Q: What does DFT (r2SCAN) give for BaCuPSe4 in I-4, No. 82?
A: The atomic volume is 30 Å³/atom.

Q: What does r²SCAN+rVV10 give for MoWCoNi2Si4 in C2 (C2 order with 0% unlike pairs)?
A: The atomic volume is 14 Å³/atom.

Q: What does PET-OMAD-S (machine-learned potential) give for rock-salt InP in Fm-3m (+0.8% uniaxial strain along [110])?
A: The atomic volume is 20 Å³/atom.
In experiments on unstrained InP (F-43m), the volume is 25.41 Å³/atom (diffraction).

Task: estimate the DFT (PBEsol) result for ordered Sr0.5Ca0.5La2O4 in Amm2, No. 38.
Answer: atomic volume 17 Å³/atom

Task: estimate the vdW-DF-C09 result for IrCu3 in C2/m, No. 12.
Answer: atomic volume 12 Å³/atom

Q: What does DFT (PBEsol) give for Mg2Pb3S3Se2 in Imm2, No. 44?
A: The atomic volume is 24 Å³/atom.

Task: estimate the DFT (r2SCAN) result for CuIn2Bi in R3m, No. 160.
Answer: atomic volume 25 Å³/atom

Q: What does DFT (r2SCAN) give for ordered CsZn1.5Cd2.5PAs2 in Fmm2, No. 42?
A: The atomic volume is 26 Å³/atom.

Task: estimate the r²SCAN+D3(BJ) result for ordered NiSe1.5S0.5 in C2/m, No. 12.
Answer: atomic volume 17 Å³/atom

Q: What does DFT (PBEsol) give for AgAlZr2O6 in Pmm2, No. 25?
A: The atomic volume is 13 Å³/atom.

Task: estimate the DFT (r2SCAN) result for Cs2WI6 in Fm-3m, No. 225.
Answer: atomic volume 43 Å³/atom

Task: estimate the DFT (PBEsol) result for La6In2C in Fm-3m, No. 225 (at a pressure of 1.5 GPa).
Answer: atomic volume 28 Å³/atom

Task: estimate the DFT (r2SCAN) result for rhombohedral CaUO4.
Answer: atomic volume 13 Å³/atom

Task: estimate the r²SCAN+rVV10+SOC result for C10H10Cl2HgN6O2 in P-1, No. 2.
Answer: atomic volume 11 Å³/atom
Experimentally, it has a volume of 11.54 Å³/atom (298 K, diffraction).

Q: What does DFT (r2SCAN) give for HgZn4SSe4 in I-4m2?
A: The atomic volume is 23 Å³/atom.

Task: estimate the hybrid DFT (HSE06) result for CuInTe2 in I-42d.
Answer: atomic volume 31 Å³/atom
As measured, it has a volume of 29.33 Å³/atom (diffraction).